{"compound": "ZrCo4Al8 intermetallic", "space_group": "I4/mmm, tetragonal", "method": "r²SCAN", "volume [Å³ per atom]": 13.5}
{"compound": "barium magnesium chloride Ba2MgCl6", "space_group": "I4/mmm, tetragonal", "method": "r2SCAN+rVV10", "volume [Å³ per atom]": 25.9}
{"compound": "rhodium tin germanide Rh3Sn2Ge2", "space_group": "I2_13, cubic", "method": "r²SCAN", "volume [Å³ per atom]": 17.4}
{"compound": "CoO2", "space_group": "Pna21", "method": "r2SCAN+U", "volume [Å³ per atom]": 18.6, "experiment": "CoO2 (Cm): volume 10.12 Å³/atom (diffraction)"}
{"compound": "Ba2ZnBi2", "space_group": "Ibam", "method": "GGA-PBE", "volume [Å³ per atom]": 38.5, "experiment": "volume 36.96 Å³/atom (200 K, diffraction)"}
{"compound": "strontium calcium magnesium silicide SrCaMg2Si2", "space_group": "Pmn2_1, orthorhombic", "method": "r²SCAN", "volume [Å³ per atom]": 24.0}
{"compound": "lanthanum zinc rhodium oxide La2ZnRhO6", "space_group": "P2_1/c, monoclinic", "method": "r²SCAN", "volume [Å³ per atom]": 12.5, "experiment": "volume 12.50 Å³/atom (diffraction)"}
{"compound": "CrVO4", "space_group": "C2/m", "method": "r2SCAN+U", "volume [Å³ per atom]": 10.1, "experiment": "CrVO4 (Cmcm): volume 11.38 Å³/atom (diffraction)"}
{"compound": "Heusler Pt2ScSn", "method": "r²SCAN", "volume [Å³ per atom]": 17.7, "experiment": "volume 17.28 Å³/atom (diffraction)"}
{"compound": "CoRhSi2", "space_group": "P21", "method": "r²SCAN", "volume [Å³ per atom]": 11.8}
{"compound": "LiAgMnS2", "space_group": "Fdd2", "method": "r²SCAN", "volume [Å³ per atom]": 19.2}
{"compound": "sodium tin selenide Na4SnSe4", "space_group": "P-43m, cubic", "method": "r2SCAN+rVV10", "volume [Å³ per atom]": 28.5}
{"compound": "potassium molybdenum fluoride KMoF4", "space_group": "Fdd2, orthorhombic", "method": "r²SCAN", "volume [Å³ per atom]": 14.9}
{"compound": "cesium rhenium chloride Cs2ReCl6", "space_group": "Fm-3m, cubic", "method": "GGA-PBE", "volume [Å³ per atom]": 33.3, "experiment": "volume 29.96 Å³/atom (diffraction)"}
{"compound": "CNTh", "space_group": "C2/m, monoclinic", "method": "HSE", "volume [Å³ per atom]": 16.8}
{"compound": "Li2BeH4", "space_group": "Fd-3m", "method": "r²SCAN", "volume [Å³ per atom]": 18.3, "experiment": "Li2BeH4 (P21/c): volume 8.76 Å³/atom (293 K, diffraction)"}
{"compound": "zirconium niobium beryllium silicide ZrNb4Be2Si", "space_group": "I4/mcm, tetragonal", "method": "r²SCAN", "volume [Å³ per atom]": 15.7}
{"compound": "manganese zinc germanide MnZnGe", "space_group": "Pnma, orthorhombic", "method": "r²SCAN", "volume [Å³ per atom]": 16.0}
{"compound": "magnesium nickel fluoride MgNiF5", "space_group": "P-1, triclinic", "method": "r2SCAN+U", "volume [Å³ per atom]": 13.6}
{"compound": "HScTe", "space_group": "P-6m2, hexagonal", "method": "r²SCAN", "volume [Å³ per atom]": 16.7}
{"compound": "Li3Mn2In3O8", "space_group": "C222", "method": "r2SCAN+U", "volume [Å³ per atom]": 10.9}
{"compound": "beryllium hafnium oxide BeHfO3", "space_group": "R-3c, rhombohedral", "method": "HSE", "volume [Å³ per atom]": 10.5}
{"compound": "cesium nickel fluoride CsNi3F12", "space_group": "P-3, trigonal", "method": "r2SCAN+U", "volume [Å³ per atom]": 14.1}
{"compound": "La2OSe2", "space_group": "P2_1/c, monoclinic", "method": "HSE", "volume [Å³ per atom]": 24.6}